We ran DFT-PBE on YHF (space group No. 216) and found that its atomic volume is 13.3 Å^3/atom.

When chromium(IV) oxide (CrO2) (space group No. 62) (ferromagnetic configuration) is calculated with DFT-PBEsol, the atomic volume is 10.2 Å^3/atom. Measurements on CrO2 (P42/mnm) find a volume of 9.50 Å³/atom (diffraction).

We ran DFT-PBEsol on BC8 germanium (-2% biaxial strain parallel to (111)) and found that its atomic volume is 20.4 Å^3/atom. In the lab, unstrained Ge (Fd-3m) shows a volume of 22.64 Å³/atom (298 K, diffraction).

We ran PET-OMat-S (machine-learned potential) on NaCrP2S7 (space group C2) (-1.2% biaxial strain in the (001) plane) and found that its atomic volume is 25.1 Å^3/atom.

We ran CHGNet 0.3.0 (machine-learned potential) on digallium trisulfide (Ga2S3) (space group No. 167) and found that its atomic volume is 19.2 Å^3/atom. Measurements on Ga2S3 (Cc) find a volume of 21.34 Å³/atom (294 K, diffraction).

When 4H-carborundum is calculated with DFT (LDA), the atomic volume is 10.1 Å^3/atom. Measurements on SiC (51-layer polytype, R3m) find a volume of 10.34 Å³/atom (diffraction).

We ran Tersoff (force field) on Si5Ge3 (space group No. 215) ([110] axis strained uniaxially by -2.25%) and found that its atomic volume is 20.7 Å^3/atom.

We ran DFT-PBE on AlNbO4 (space group P21/c) and found that its atomic volume is 9.6 Å^3/atom.

We ran DFT-r2SCAN on Zn2SSe (space group P3m1) (+3% biaxial strain in the (11-20) plane) and found that its atomic volume is 21.9 Å^3/atom.

We ran DFT-r2SCAN on IrCu2Al6 (space group No. 10) and found that its atomic volume is 16.3 Å^3/atom.

We ran DFT-r2SCAN on Ca2Br3Cl (space group No. 6) ([001] axis strained uniaxially by -1.2%) and found that its atomic volume is 31.8 Å^3/atom.

We ran PET-MAD-S 1.6 (machine-learned potential) on Tl3ClBr2 (space group No. 187) (+2.4% biaxial strain parallel to (0001)) and found that its atomic volume is 36.8 Å^3/atom.